When the (101) Nb2Si surface in I4/mcm (3.9 Å film) is calculated with PBEsol, the surface energy is 2.49 J m⁻².

When Ta at the Cu position (Ta_Cu) in rhombohedral perovskite LaCuO3 (1 in 8) is calculated with r²SCAN, the electronic density of states near the Fermi level (within about 0.4 eV) is 0.254 states/eV per atom.

We ran PET-OMat-S (machine-learned potential) on the (101) Mg5Pt3 surface in I4/mcm (4.7 Å film) and found that its surface energy is 1.02 J m⁻².

We ran r²SCAN on ScHfRhCo in F-43m and found that its electronic density of states near the Fermi level (within about 0.4 eV) is 0.402 states/eV per atom, its electron spin polarization in an energy window around EF is 48.52 % and its highest spin magnetic moment among all atomic sites is 1.430 μB.

When the (100) Cs2PdI2Cl4 surface in I4/mmm (16.1 Å film) is calculated with HSE06, the calculated E_gap is 2.00 eV.

We ran r2SCAN+rVV10 on the neutral H interstitial (H_i) in SnMoTe4 in P-6m2 (24-atom cell, from the pure elements) and found that its defect formation enthalpy ΔHf is 0.69 eV.

We ran AM05 on Hf substituting for Nb in Nb2Mo2C3 in C2/m (1 in 8) and found that its electronic density of states near the Fermi level (within about 0.4 eV) is 0.405 states/eV per atom.

We ran PBEsol on BeCd4S5 in I-4 and found that its bulk modulus B0 is 67 GPa.

When neutral antisite Mg on the Cu sublattice (Mg_Cu) (6-fold site) in MgCu5 in F-43m (48-atom cell) is calculated with SOGGA, the electronic density of states near the Fermi level (within about 0.4 eV) is 0.364 states/eV per atom.

We ran r2SCAN+rVV10 on Se substituting for O (site 3 of 3) in La3SnO3 in P-1 (1 in 12) (remark: doubtful: it includes the strain energy of another functional's geometry) and found that its substitutional energy is 3.11 eV.

When Cd at the Cu position (Cd_Cu) in Cu2Al3 in P-3m1 (1 in 12) is calculated with r²SCAN, the substitutional energy is 2.12 eV.

When NpSeO5 in P2_1/m is calculated with rVV10, the volume per atom is 15.2 Å³/atom. In the lab, it shows a volume of 15.07 Å³/atom (296 K, diffraction).

We ran r2SCAN+rVV10 on a (0001) thin film of Ag3Sn (about 7 Å thick, with Bi for the outermost Sn) (remark: doubtful) and found that its WF is 4.39 eV.

When a 2D sheet of PtS2 in R-3m (2 layers) is calculated with SCAN, the electron affinity (EA) is 4.59 eV.

When Si at the As position (Si_As) in ordered In0.25Ga0.75P0.75As0.25 in R3m (1 in 4) is calculated with r²SCAN (remark: doubtful: the moment doesn't fit the electron count, so bands are partly filled on this k-mesh), the calculated largest eigenvalue gap in the neighborhood of the Fermi level is 0.369 eV and the calculated electronic gap between occupied and empty levels is 0.000 eV.

We ran HSE06 on the (100) Sr2Mn3As2O2 surface in I4/mmm (5.8 Å film) (remark: doubtful) and found that its WF is 3.02 eV.

We ran r²SCAN on Co at the Fe position (Co_Fe) in Fe2TlSe2 in I4/mmm (1 in 10) (remark: doubtful: the cells may differ in a second way, such as a distortion that only some of them made, so their differences needn't come from the stated change) and found that its substitutional energy is -0.22 eV.

We ran PBEsol on the (110) TaMoN surface in P4/nmm (4.3 Å film) and found that its calculated E_gap is 0.00 eV.

We ran PBEsol on the (110) ScInMnSe3 surface in Cmcm (7.4 Å film) (remark: not the ground state) and found that its surface energy is 0.51 J m⁻².

We ran r²SCAN on the (110) BaMgH4 surface in Cmcm (3.9 Å film) and found that its electron affinity (EA) is 1.36 eV.

We ran PBEsol on the (110) HfRu2Ge surface in Fm-3m (8.8 Å film) and found that its WF is 4.29 eV.

We ran r²SCAN on a neutral In vacancy in BiInNi2O6 in R3 (40-atom cell) and found that its mean outward displacement of first-shell atoms from the defect site is 0.150 angstrom and its max. displacement of host atoms is 0.222 angstrom.

When Pd3AgCuAu3In4 in P3m1 is calculated with AM05 (remark: doubtful: it includes the strain energy of another functional's geometry), the ΔE_mix vs. P3m1 Pd3AgCu4In4 and P3m1 Pd3AgAu4In4 is -7.146 meV/atom.

We ran HISS on the (001) NiSe2 surface in I4_1/amd (9.7 Å film) and found that its WF is 5.48 eV.

We ran r²SCAN on a neutral Fr-site vacancy (V_Fr) in Fr2RbGaF6 in Fm-3m (30-atom cell) and found that its net spin magnetic moment per cell is 1 μB and its highest spin magnetic moment among all atomic sites is 0.102 μB.

We ran r²SCAN on W2Co3Pt4 in C2/m and found that its electronic density of states near the Fermi level (within about 0.4 eV) is 0.617 states/eV per atom, its electron spin polarization in an energy window around EF is -48.54 % and its highest spin magnetic moment among all atomic sites is 1.883 μB.

We ran vdW-DF3-opt2 on a (100) thin film of HfPd2Cu (about 8 Å thick ({110} on the underlying tetragonal axes)) and found that its WF is 4.57 eV.

We ran HSE06 on the (100) Rb2NiBr5 surface in I4mm (18.6 Å film) and found that its VBM depth below vacuum is 6.98 eV.

When Ge substituting for Pb (next to 2 S and 4 Se) in Pb5SSe4 in I4/m (1 in 15) is calculated with GW (G₀W₀@r2SCAN), the calculated largest eigenvalue gap in the neighborhood of the Fermi level is 0.694 eV and the calculated electronic gap between occupied and empty levels is 0.694 eV.

When a neutral As-site vacancy (V_As) (site 3 of 3) in ordered AlP0.25As0.75 in Pm (32-atom cell) is calculated with PBEsol+D3(BJ), the net spin magnetic moment per cell is 1 μB and the highest spin magnetic moment among all atomic sites is 0.191 μB.

We ran BEEF-vdW on CuIn6Sb2 in P-62m (remark: doubtful: it includes the strain energy of another functional's geometry) and found that its enthalpy of formation is 0.06 eV/atom.

We ran optPBE-vdW on a neutral Ti-site vacancy (V_Ti) in TiCu3S4 in I-42m (32-atom cell, from the pure elements) (remark: doubtful: it includes the strain energy of another functional's geometry) and found that its defect formation enthalpy ΔHf is 5.38 eV.